First-principles data

Q: What does r2SCAN+D3(BJ) give for AlGa3S4Cl4 (Cm)?
A: The V/N is 24 A^3/atom.

Task: estimate the r2SCAN result for P3Se2S2 (C2/m, no. 12).
Answer: V/N 23 A^3/atom

Q: What does optPBE-vdW give for ZrRuFeGe (F-43m)?
A: The V/N is 15 A^3/atom.

Task: estimate the PET-OMat-S+D3(BJ) (machine-learned potential) result for Ga2SeS (Cm, no. 8) (remark: doubtful: it relaxed to a cell whose proportions differ from the given one's by over 8%).
Answer: V/N 23 A^3/atom

Q: What does r2SCAN give for the barium indium arsenide BaIn4As2 (C2/m, no. 12)?
A: The V/N is 29 A^3/atom.

Task: estimate the PET-MAD-S 1.6 (machine-learned potential) result for TaNbAsBi (Cm).
Answer: V/N 20 A^3/atom

Task: estimate the TM result for Al5Sn3 intermetallic (P4/mmm, no. 123).
Answer: V/N 20 A^3/atom

Task: estimate the MACE-MPA-0 (machine-learned potential) result for the potassium sodium tantalum oxide KNaTa2O6 (Amm2, no. 38).
Answer: V/N 13 A^3/atom

Q: What does LDA give for C6H18B3Cl6N3Si3 (R3c, no. 161)?
A: The V/N is 12 A^3/atom.
Experimentally, C6H18B3Cl6N3Si3 (R3c) has a volume of 13.68 Å³/atom (diffraction).

Q: What does r2SCAN give for Pt2Si (I4/mmm) (+2% uniaxial strain along [110])?
A: The V/N is 16 A^3/atom.
As measured, unstrained Pt2Si (I4/mmm) has a volume of 15.49 Å³/atom (diffraction).

Q: What does rVV10 give for C6H6BIO2 (P-1, no. 2) (at 0.5 GPa)?
A: The V/N is 11 A^3/atom.
In experiments on C6H6BIO2 (P-1) at ambient pressure, the volume is 12.37 Å³/atom (193 K, diffraction).

Task: estimate the r2SCAN result for Co3PtNi2 (P2/m) (+1.5% uniaxial strain along [010]).
Answer: V/N 12 A^3/atom

Task: estimate the r2SCAN result for Li (I4/mmm, no. 139).
Answer: V/N 21 A^3/atom
Experiment gives Li (Im-3m) a volume of 21.61 Å³/atom (293 K, diffraction).

Task: estimate the r2SCAN+D3(BJ) result for In5Ga3Se7S (P3m1, no. 156) (at 1 GPa).
Answer: V/N 26 A^3/atom

Q: What does TPSS give for TaRu (P4/mmm) (+0.5% biaxial strain in the (100) plane)?
A: The V/N is 16 A^3/atom.
Experiment gives unstrained TaRu (P4/mmm) a volume of 15.96 Å³/atom (diffraction).

Task: estimate the EAM (force field) result for Co4Pd4PtNi4 intermetallic (I4/m, no. 87).
Answer: V/N 13 A^3/atom